Experimentally, SnO2 (Pbcn) has a band gap of 3.74 eV (film, optical transmission).
Task: estimate the r²SCAN+D3(BJ)-ATM result for α-PbO2-type SnO2.
Answer: calculated minimum direct band gap 2.144 eV